First-principles data

When InNi2 (P63/mmc) is measured, the volume is 13.56 Å³/atom (diffraction). DFT-PBE predicts that hexagonal InNi2 (space group P6_3/mmc, no. 194) has a volume of 14 Å³ per atom.

DFT-PBEsol gives AlAsGaIn2Sb3 (space group Cm, no. 8) a volume of 30 Å³ per atom.

Experiment gives unstrained CoFe (Pm-3m) a volume of 11.66 Å³/atom (diffraction). SevenNet-l3i5 (machine-learned potential) gives B2 CoFe (space group Pm-3m) (+2% biaxial strain in the (001) plane) a volume of 12 Å³ per atom.

PET-MAD-S 1.6 (machine-learned potential) predicts that Al3As5GaIn (space group R3m, no. 160) has a formation energy of -0.5 eV per atom.

RPBE gives B3InN4 (space group P3m1, no. 156) (remark: doubtful: it includes the strain energy of another functional's geometry) a formation energy of 0.0 eV per atom.

DFT-PBEsol predicts that sarcopside-type Ni3O8P2 has a largest spin moment on one atom of 1.613 μB.

PBE+D3 predicts that N2SiZn (space group P3m1, no. 156) has a volume of 11 Å³ per atom.

rSCAN gives Al5Ti3 (space group Pmmm, no. 47) ((001)-plane biaxial strain: +1.5%) a density of states within about 0.2 eV of the Fermi level of 0.537 states/eV per atom.

DFT-PBEsol gives LiMnOS (space group P3m1, no. 156) a magnetic moment of 0.5 μB per atom.

DFT-HSE06 gives HINi (space group P6_3/mmc, no. 194) a computed band gap of 0.0 eV.

RPBE predicts that HfO6Pb2Zr (space group R3m, no. 160) has an electron effective mass of 0.36 electron masses.

SevenNet-l3i5 (machine-learned potential) gives TaNb2P3 (space group Amm2) a bulk modulus of 192 GPa.